Simulation summary

SrPd$_{6}$Cu$_{6}$ intermetallic (space group Immm)
functional: DFT (r2SCAN)
formation energy per atom: -0.23 eV/atom

Pd2Sb3Te (space group P-3m1)
functional: r²SCAN+rVV10
cell volume per atom: 23.6 Å³ per atom

VNi$_{2}$Pt intermetallic (space group I4/mmm)
functional: DFT (r2SCAN)
theoretical band gap: 0.00 eV

lanthanum metaborate (space group C2/c)
functional: DFT (r2SCAN)
formation energy per atom: -2.98 eV/atom

Li3InO3 (space group P-31c)
functional: DFT (r2SCAN)
shear modulus μ: 65 GPa
Young's modulus: 162 GPa

G-phase Al$_{16}$Ni$_{7}$Ti$_{6}$
functional: DFT (r2SCAN)
formation energy per atom: -0.60 eV/atom

MoZn$_{7}$Cd$_{16}$Mg$_{8}$Se$_{32}$ (space group C2)
functional: r²SCAN+rVV10
remark: the magnetic order is undecided
maximum local magnetic moment: 2.54 μ_B
μ_0M_s: 0.03 T
energy of the lowest non-ferromagnetic order relative to the ferromagnetic state: 0.0 meV per magnetic atom

HgCd4Se4S (space group Imm2)
functional: r²SCAN+rVV10
bulk modulus B: 55 GPa

Lu$_{2}$SI$_{2}$ (space group R$\bar{3}$m)
functional: DFT (r2SCAN)
formation energy per atom: -1.67 eV/atom

yttrium aluminum nitride (Y$_{6}$Al$_{2}$N) (space group Fm$\bar{3}$m)
functional: r²SCAN+rVV10
formation energy per atom: -0.64 eV/atom

Cr$_{2}$Si$_{2}$O$_{7}$(010) surface (space group C2/m)
functional: DFT (r2SCAN)
surface energy γ: 1.42 J/m2

Pb6InTe8 (space group R-3), (01-12) surface
functional: r²SCAN+rVV10
surface energy γ: 0.29 J/m2

lead diselenide (space group I4/mcm)
functional: DFT (r2SCAN)
formation energy per atom: -0.41 eV/atom

silver palladium oxide (AgPdO$_{2}$) (space group Pmmm), neutral Va$_{\mathrm{O}}$, O-rich growth conditions
functional: DFT (r2SCAN)
E$_{form}$: 1.94 eV

MnSrSbF (space group P4/nmm)
functional: r²SCAN+rVV10
shear modulus μ: 30 GPa
Young's modulus: 76 GPa

K2PbO3 (space group P63/mcm)
functional: DFT (r2SCAN)
cell volume per atom: 16.2 Å³ per atom
experiment: volume 15.87 Å³/atom (diffraction)